Calculated properties

crystal, space group, case, method, remark, direction-averaged hole mass mh (harmonic mean) [mₑ], experimental value
C12H16NiO2S8, "P-1, no. 2", at 4 GPa, vdW-DF3-opt2, -, 1.283, -
C12H6S6, "C2/c, no. 15", -, vdW-DF3-opt1, doubtful, 3.010, -
BeCd2HgMg2Te6, "Pm, no. 6", -, r2SCAN, -, 0.289, -
tungsten diselenide, "P-6m2, no. 187", at 1 GPa, MS-PBEl, -, 0.936, "WSe2 (1H monolayer, P63/mmc): hole mass = 0.4 m_e (monolayer, doped, scanning SET compressibility)"
BeMg2Se2Te, "P3m1, no. 156", -, LDA, -, 0.396, -
C18H18Cl2N2O2, "P-1, no. 2", -2% biaxial strain in the (010) plane, rVV10, doubtful, 3.400, -
Li14P2N6O3, P-3, "+2.4% biaxial strain in the (0001) plane, other dimensions held", TPSS, doubtful, 2.618, -
ordered Bi2S1.5Te1.5, "Cm, no. 8", -3% biaxial strain in the (0001) plane, LDA, -, 0.335, -
C10H6Al2F4N4, "C2/m, no. 12", -, r²SCAN+D3(BJ), -, 3.359, -
ZnInPSe, R3m, -, PBEsol, -, 0.163, -
GeO5TiZn, "C2/c, no. 15", -, PBEsol, doubtful, 2.320, -
I6K2Sn, "P2_1/c, no. 14", -, r2SCAN, doubtful, 2.364, -